Computed values

Calculations on B2 RuAl in Pm-3m, #221 (under 12 GPa pressure) with LAK yield a mean atomic volume of 13 Å3/atom. In experiments on RuAl (Pm-3m) at ambient pressure, the volume is 13.39 Å³/atom (diffraction). With vdW-DF-C09, we obtain for Ge2Si3C3Sn2 in P3m1, #156 a density of states within about 0.2 eV of the Fermi energy of 0.213 states/eV per atom. Calculations on ordered In0.5Al0.5N in P3m1, #156 (+0.8% isotropic strain within the (0001) plane) with CHGNet 0.3.0+D3(BJ) (machine-learned potential) (remark: without LO-TO splitting) yield a top zone-centre optical mode of 679 cm^-1. Calculations on GeBiSb3Te7 in P3m1, #156 with DFT (LDA) (remark: doubtful: it includes the strain energy of another functional's geometry) yield a formation energy per atom of -0.1 eV/atom. Calculations on PtNi3Al4 in P4/mmm, #123 (+2.4% isotropic strain within the (001) plane) with DFT-PBE yield a lattice parameter along the a axis of 2.983 angstrom, a unit-cell edge length c of 11.58 angstrom, a volumetric mass density of 7.719 g/cm³, an average nearest-neighbor distance ⟨dNN⟩ of 2.542 angstrom, a shortest Pt–neighbor distance in the first coordination shell of 2.654 angstrom and a largest Pt–ligand distance in the first coordination shell of 2.994 angstrom. With GFN1-xTB (tight binding), we obtain for InGa2P3 in I-4m2, #119 (uniaxial strain ε = -3.6% along [100]) a mean atomic volume of 23 Å3/atom. With PET-OMat-S (machine-learned potential), we obtain for W2MoO9 in P4/mmm, #123 (under 8 GPa pressure) a mean atomic volume of 14 Å3/atom. Calculations on Sc3CoB2C2 in Imm2 (-0.5% biaxial strain in the (010) plane) with DFT (LDA) yield a density of states within about 0.2 eV of the Fermi energy of 0.653 states/eV per atom. With PBE+D3(BJ), we obtain for Cs2HgTe in Fm-3m a calculated direct gap Eg,dir of 2.017 eV. Calculations on Sn2C3Si3 in Cm, #8 (uniaxial strain ε = +0.75% along [001]) with WC yield a density of states within about 0.2 eV of the Fermi energy of 0.149 states/eV per atom. With vdW-DF-C09, we obtain for Ba2CaTi3O9 in P4/mmm, #123 (+0.5% isotropic strain within the (001) plane) a calculated band gap Eg of 1.7 eV. Calculations on ordered W0.25Mo0.75S2 in Cm, #8 (+1.5% strain along [001], no Poisson relaxation) with GFN1-xTB (tight binding) (remark: doubtful: it relaxed to a cell whose proportions differ from the given one's by over 8%) yield a strain-induced change in total energy of 1.948 meV/atom and a uniaxial stress (tension positive) of 2.343 GPa.